First-principles data

crystal; symmetry; case; observed; theory; remark; result
Ti7GaN2; Fm-3m, cubic; -; -; MACE-MPA-0 (machine-learned potential); -; lowest optical phonon at the zone centre (negative if imaginary) 75.42 cm⁻¹
ZrRh6Ga; P4/mmm, tetragonal; -; -; PET-OMat-S (machine-learned potential); -; "elastic constant C44 125.6 GPa; Poisson's ratio (Hill average) 0.324; longitudinal speed of sound in a polycrystal 5.327 km/s; transverse speed of sound in a polycrystal 2.720 km/s; elastic Debye temperature 368.9 K"
AgCd; Pm-3m, cubic; +0.75% biaxial strain in the (001) plane; unstrained AgCd (Pm-3m): band gap 0 eV (metallic, no gap); DFT (r2SCAN); -; theoretical band gap 0.00 eV
Sc2YS; R-3m, rhombohedral; -; -; DFT (r2SCAN); -; volume 24.0 Å³/atom
CuPtF6; P-31c, trigonal; -; -; SevenNet-0 (machine-learned potential); -; "shear modulus (Hill average) 11.88 GPa; Young's modulus (Hill average) 32.15 GPa; elastic constant C11 47.91 GPa; elastic constant C12 23.99 GPa; elastic constant C13 30.86 GPa; elastic constant C33 70.72 GPa"
CsKTeSe; P3m1, trigonal; +1.2% uniaxial strain along [11-20]; -; PET-MAD-S 1.6+D3(BJ) (machine-learned potential); -; volume 43.5 Å³/atom
Cd2Sn3O8; C2/m; -; -; DFT (r2SCAN); doubtful; hole mass (harmonic mean over directions) 2.956 m_e
CoPdB2; P21/c; -2% uniaxial strain along [010]; -; DFT (r2SCAN); -; density of states within about 0.4 eV of the Fermi level 0.420 states/eV per atom
Ti3GeSi5; I4mm, tetragonal; -; -; SevenNet-l3i5 (machine-learned potential); -; volume 14.6 Å³/atom
YbPd3B; Pm-3m, cubic; -; volume 13.66 Å³/atom (diffraction); LDA+U; -; volume 14.8 Å³/atom
4Hc-tantalum diselenide; -; +4.5% shear strain between [11-20] and [0001]; -; BEEF-vdW; -; "density of states within about 0.4 eV of the Fermi level 0.660 states/eV per atom; energy relative to the unstrained cell 0.542 meV/atom; shear stress 0.148 GPa"
TaIr2; Fd-3m; -; -; hybrid DFT (HSE06); -; density of states within about 0.2 eV of the Fermi level 0.947 states/eV per atom
HfZr2Zn3; I4/mmm, tetragonal; -; -; DFT (r2SCAN); -; volume 18.1 Å³/atom
WPd3; P4/mmm, tetragonal; -; -; DFT (r2SCAN); -; "density of states within about 0.2 eV of the Fermi level 0.734 states/eV per atom; mean Fermi velocity 4.918 10⁵ m/s"
C28H32CdO9; C2, monoclinic; at 3 GPa; -; rVV10; -; mean electron effective mass 2.65 m_e
MnRu; Imma, orthorhombic; on the lattice of VRu; -; DFT (r2SCAN); -; "mean distance to the nearest neighbour 2.571 Å; mean distance from the Mn site to its 8 nearest neighbours 2.595 Å"